## Ti (P6/mmm), at 3 GPa
GFN1-xTB (tight binding) results
V/N: 17.8 Å3/atom
observed: Ti (P63/mmc) at ambient pressure: volume 17.64 Å³/atom (diffraction)

## B32 lithium aluminide, (001) plane strained biaxially by -1%
PET-OMat-S (machine-learned potential) results
V/N: 15.8 Å3/atom

## CsCl-type YZn
PBE results
V/N: 22.9 Å3/atom
observed: volume 22.56 Å³/atom (diffraction)

## half-Heusler LiAlSi
SevenNet-l3i5 (machine-learned potential) results
V/N: 17.4 Å3/atom
observed: volume 17.38 Å³/atom (diffraction)

## IrRhCu₆ (P6̄m2, hexagonal)
MACE-MPA-0 (machine-learned potential) results
V/N: 12.7 Å3/atom

## graphite (carbon) (P6₃/mmc, hexagonal), (0001) plane strained biaxially by +1%
r2SCAN+rVV10 results
V/N: 8.9 Å3/atom
observed: unstrained C (P63/mmc): volume 8.82 Å³/atom (diffraction)

## B11 TiAu
PET-OMAD-S (machine-learned potential) results
V/N: 16.4 Å3/atom
observed: TiAu (Pm-3m): volume 17.23 Å³/atom (diffraction)

## wurtzite BeO (P63mc)
SCAN results
V/N: 6.8 Å3/atom
observed: volume 6.90 Å³/atom (diffraction)

## half-Heusler yttrium palladium bismuthide
PET-OMAD-S (machine-learned potential) results
V/N: 24.3 Å3/atom

## CaZn2As2 (P-3m1), at 4 GPa
r2SCAN results
V/N: 19.7 Å3/atom
observed: CaZn2As2 (P-3m1) at ambient pressure: volume 21.03 Å³/atom (diffraction)

## AlWCO (P3m1)
PBE results
V/N: 11.9 Å3/atom

## Sc2AlN3 (P-3m1), +2% biaxial strain in the (10-10) plane
PET-OMat-S (machine-learned potential) results
V/N: 10.8 Å3/atom

## CaMg₂As₂ (P3̄m1, trigonal), at 2 gigapascals
LAK results
V/N: 22.8 Å3/atom
observed: CaMg2As2 (P-3m1) at ambient pressure: volume 23.26 Å³/atom (diffraction)

## Mo₃Cu (Pm3̄m, cubic)
PBEsol results
V/N: 14.3 Å3/atom

## beta-cristobalite silicon dioxide (I4̄2d, tetragonal), (001) plane strained biaxially by +2.25%
non-SCC DFTB (tight binding) results
V/N: 14.6 Å3/atom
observed: unstrained SiO2 (P3221): volume 13.03 Å³/atom (diffraction)

## palladium
PBEsol results
V/N: 14.6 Å3/atom
observed: volume 14.75 Å³/atom (diffraction)

## Nowotny–Juza lithium zinc nitride
PBEsol results
V/N: 9.5 Å3/atom
observed: volume 9.67 Å³/atom (diffraction)

## rutile zinc difluoride (P4₂/mnm, tetragonal)
rSCAN results
V/N: 11.5 Å3/atom
observed: volume 11.55 Å³/atom (diffraction)

## PtCuAl3 (P3m1)
r2SCAN results
V/N: 15.4 Å3/atom

## AgInSn (R3m, rhombohedral)
r2SCAN results
V/N: 23.4 Å3/atom

## CuAl (P6̄m2, hexagonal)
r2SCAN results
V/N: 13.3 Å3/atom
observed: CuAl (C2/m): volume 14.03 Å³/atom (diffraction)

## AlB2-type magnesium diboride
LDA results
V/N: 9.2 Å3/atom
observed: volume 9.68 Å³/atom (diffraction)

## half-Heusler LiInGe (F-43m)
LDA results
V/N: 20.0 Å3/atom

## zinc telluride, (001) plane strained biaxially by +1.6%
Stillinger-Weber (force field) results
V/N: 28.8 Å3/atom
observed: unstrained ZnTe (F-43m): volume 28.08 Å³/atom (diffraction)